Calculations on KZnF3 in Pm-3m (on the lattice of KCdF3) with GGA-PBE yield an effective mass of electrons of 0.43 mₑ.

Calculations on CuInSn2O6 in Pmm2, orthorhombic (-1.2% [001] uniaxial strain) with GGA-PBEsol yield a calculated electronic band gap of 0.0 eV.

Calculations on Al3P2As in P3m1, trigonal (-1% [0001] uniaxial strain) with GGA-PBEsol yield a strain-induced change in total energy of 0.948 meV/atom and an applied uniaxial stress (σ > 0 for tension) of -1.389 GPa.

With GGA-PBE, we obtain for LuSi2TaO8 in I-4, tetragonal an E_form of -2.9 eV per atom.

Calculations on CuAl2O4 spinel (at the lattice parameters of CuGa2O4) with GGA-PBEsol yield a net magnetic moment μ of 0.1 μ_B/atom.

Calculations on ordered Mg0.5Zn0.5O in Cm, monoclinic (-0.75% [100] uniaxial strain) with PBE0@PBE yield a calculated min. direct gap of 4.320 eV. In the lab, Mg0.5Zn0.5O (alloy, P63mc) shows a band gap of 4.5 eV (film).

Calculations on SrZn2P2 in P-3m1 (+1.5% shear strain between [11-20] and [0001]) with DFT-LDA yield a harmonic average of the effective mass of holes over crystal directions of 0.207 mₑ, a strain-induced change in total energy of 0.573 meV/atom and a τ of 0.635 GPa.

With DFT-LDA, we obtain for Na2VAlO4 in C2/m (no spin) (remark: doubtful: it includes the strain energy of another functional's geometry) an energy difference E − E_FM (reference initialized as FM) of 237.1 meV per V atom.

Calculations on Ga2Al3P3As2 in Cm (-4.5% biaxial strain in the (100) plane) with GFN1-xTB (tight binding) yield a strain-induced change in total energy of 38.82 meV/atom and a direction-averaged in-plane stress σ_ip (positive for tension) of -6.535 GPa.

Calculations on Cd2STe in P-4m2 with GGA-PBE yield a calculated min. direct gap of 0.452 eV.

With GLLB-SC, we obtain for kalsilite (KAlSiO4) in P63 (-3% biaxial strain in the (11-20) plane) an effective mass of electrons of 0.54 mₑ.

With GGA-PBEsol, we obtain for WMoO6 in P21 (+2.25% uniaxial strain along [100]) (remark: doubtful: the cells may differ in a second way, such as a distortion that only some of them made, so their differences needn't come from the stated change) a harmonic average of the effective mass of holes over crystal directions of 1.900 mₑ and a strain-induced change in total energy of 1.926 meV/atom.

With PBE0, we obtain for Na3AuO3 in P42/mnm, tetragonal a calculated electronic band gap of 4.5 eV.

Calculations on ordered Ga0.5Al0.5As in P3m1, trigonal with GGA-PBE yield a volume per atom of 24 Å3/atom.

Calculations on Ni4GeSi in Pmc21 with DFT-LDA (remark: doubtful: it includes the strain energy of another functional's geometry) yield an E_form of -0.5 eV per atom.

With optB88-vdW, we obtain for LiLu4AlS8 in F-43m, cubic a volume per atom of 23 Å3/atom.

Calculations on Mo2Co in Fm-3m, cubic (at a pressure of 16 GPa) with GGA-PBEsol yield a volume per atom of 14 Å3/atom.

Calculations on Ti3V3Al2C4 in P3m1, trigonal with GGA-PBEsol yield an electronic density of states near the Fermi level (within about 0.4 eV) of 0.434 states/eV per atom.

Calculations on a 2D sheet of ordered GeS0.5Se0.5 with GGA-PBEsol yield an in-plane ⟨Y_2D⟩ of 42.29 N/m.

With SevenNet-l3i5 (machine-learned potential), we obtain for CoAl2Ni in Cm, monoclinic an E_form of -0.6 eV per atom.

Calculations on MnPtAs in P42/mmc, tetragonal (at the lattice parameters of MnPtSb) with r2SCAN meta-GGA yield an electronic density of states near the Fermi level (within about 0.2 eV) of 0.378 states/eV per atom, a spin polarization near E_F of -3.97 % and a maximum spin magnetic moment on a single atom of 4.339 μ_B.

With r2SCAN meta-GGA, we obtain for MoPt2-type VNi2 (-1.5% biaxial (100) strain at constant perpendicular cell length) (remark: doubtful: the average over energy may be far from the value at the Fermi level itself, and can even change the other way) an electronic density of states near the Fermi level (within about 0.2 eV) of 0.819 states/eV per atom.

Calculations on ordered SnS0.4Se0.6 in R-3m, rhombohedral (-3% [100] uniaxial strain) with GGA-PBE yield an a-axis lattice constant of 4.140 Å, a c lattice constant of 52.26 Å, a density ρ of 5.641 g/cm³, a mean nearest-neighbour (NN) spacing of 2.942 Å, a minimum first-shell distance around Se of 2.998 Å and a largest Se–ligand distance in the first coordination shell of 3.016 Å.

Calculations on TiNbN2 in I41/amd, tetragonal with GGA-PBE yield a volume per atom of 10 Å3/atom.

Calculations on ScTl3C3 in P63/mmc with PET-OMat-S (machine-learned potential) yield a modulus of rigidity (Hill average) of 36.73 GPa, a Young's modulus (Voigt–Reuss–Hill average) of 96.06 GPa, an elastic constant C11 of 174.9 GPa, an elastic constant C12 of 85.18 GPa, an elastic constant C13 of 44.50 GPa and an elastic constant C33 of 99.00 GPa.

Calculations on Pt7Cu3 in C2, monoclinic with LDA (VWN) yield an electronic density of states near the Fermi level (within about 0.2 eV) of 1.201 states/eV per atom.

Calculations on Ca2TiCrO6 in I4/mmm, tetragonal with PBE+U yield a maximum spin magnetic moment on a single atom of 1.960 μ_B.

Calculations on ordered ZnS0.5Se0.5 in R3m, rhombohedral with PBE0@PBE yield a calculated electronic band gap of 3.1 eV.

Calculations on RbYOTe in Pmm2, orthorhombic (biaxial ε_∥ = -1.5%, (001) plane) with HSE06 hybrid DFT yield a calculated min. direct gap of 0.790 eV.

Calculations on YI3 in P-31m with PBE+D3(BJ) yield a lowest optical-branch frequency at the BZ center (negative for an imaginary mode) of 42.66 1/cm, a direction-averaged optical dielectric constant of 4.569, a mean long-wavelength refractive index of 2.138 and an optical anisotropy Δn (n_e − n_o) of -0.128.

With revPBE, we obtain for LaNi2P2 in I4/mmm, tetragonal an electronic density of states near the Fermi level (within about 0.2 eV) of 0.390 states/eV per atom.

With rev-vdW-DF2, we obtain for ordered MoSe1.5Te0.5 in P3m1, trigonal (+1.6% biaxial (0001) strain at constant perpendicular cell length) a harmonic average of the effective mass of holes over crystal directions of 1.085 mₑ, a strain-induced change in total energy of 6.567 meV/atom and a direction-averaged in-plane stress σ_ip (positive for tension) of 3.050 GPa.